First-principles data

Measurements on Rb2AgVSe4 (Fddd) find a volume of 30.71 Å³/atom (diffraction).
Q: What does r2SCAN+rVV10 give for Rb2AgVSe4 (Fddd) (nonmagnetic calculation)?
A: The mean atomic volume is 30 Å^3/atom.

Task: estimate the r2SCAN result for SbAsO4 (P21/m).
Answer: mass density 4.72 g/cm³, ΔE vs. competing phases 22 meV atom⁻¹ and E_coh per atom 4.13 eV atom⁻¹

Task: estimate the r2SCAN+U result for CrVMoO6 (Cmmm).
Answer: ΔH_f -2.2 eV atom⁻¹

Task: estimate the PBE result for GdPtIn (P-62m).
Answer: net spin moment 0.0 μ_B/atom

Q: What does HSE06 give for Dy2CoTcO6 (P21/c) (remark: 4f moments left out)?
A: The max. atomic moment is 2.59 Bohr magnetons and the spontaneous magnetization is 0.60 T.

Q: What does r2SCAN+rVV10 give for CsNaS3 (Cmc21)?
A: The mean atomic volume is 31 Å^3/atom.

Task: estimate the r2SCAN result for BaAc2S4 (I-42d).
Answer: ΔH_f -2.5 eV atom⁻¹

Q: What does PBE give for Be7P2N8 (F-43m)?
A: The net spin moment is 0.0 μ_B/atom.

Task: estimate the r2SCAN+U fit to orders result for RbMo2F7 (Fm-3m) (transition: Néel).
Answer: MFA antiferromagnetic transition temperature T_N by energy-mapping analysis 352 K, θ_CW (fit to energies of magnetic configurations) -360 K, spin-wave bandwidth (total-energy mapping method) 61 meV and magnon velocity from energy mapping 21.8 km s⁻¹

Q: What does r2SCAN+rVV10 give for Ta3Ni5Se (P4/nmm)?
A: The mean atomic volume is 14 Å^3/atom.

Q: What does r2SCAN+rVV10 give for Ce3TaO4Cl6 (P63/m) (remark: the magnetic order is undecided)?
A: The net spin moment is 0.0 μ_B/atom.

Q: What does derived from r2SCAN and from AFQMC on cohesion (with the RPA's size correction) give for BeCN2 (Pbcm)?
A: The cohesive energy per unit volume (AFQMC) is 0.618 eV/Å³.